Computed values

Q: What does PET-OMAD-S (machine-learned potential) give for MgPtIn (F-43m)?
A: The compression modulus is 87 GPa.

When MgSe (Fm-3m) is measured, the bulk modulus is 62.8 GPa (powder, energy-dispersive X-ray diffraction under pressure).
Task: estimate the r²SCAN result for zinc-blende MgSe.
Answer: compression modulus 50 GPa

Task: estimate the GGA-PBEsol result for CaAg4Zn2 (#139).
Answer: compression modulus 86 GPa

Q: What does PET-OMAD-S (machine-learned potential) give for MgCu2SiS2TeSe (#1)?
A: The compression modulus is 67 GPa.

Q: What does PET-OMAD-S (machine-learned potential) give for SnPb5Si2 (#82)?
A: The compression modulus is 37 GPa.

Q: What does MACE-MPA-0 (machine-learned potential) give for L12 Ni3Pd (#221)?
A: The compression modulus is 193 GPa.

Q: What does MACE-MPA-0 (machine-learned potential) give for Al2Ga2SiO8 (#12)?
A: The compression modulus is 173 GPa.

Task: estimate the GGA-PBEsol result for ZnSc2InN (#123).
Answer: compression modulus 106 GPa

Task: estimate the GGA-PBEsol result for RbAgS (#194).
Answer: compression modulus 37 GPa

Task: estimate the MACE-MPA-0 (machine-learned potential) result for TaTiGe (P-62m).
Answer: compression modulus 195 GPa

Q: What does GGA-PBEsol give for MoCuZn (#99)?
A: The compression modulus is 175 GPa.

Task: estimate the GGA-PBEsol result for YIr2B2C (#139).
Answer: compression modulus 244 GPa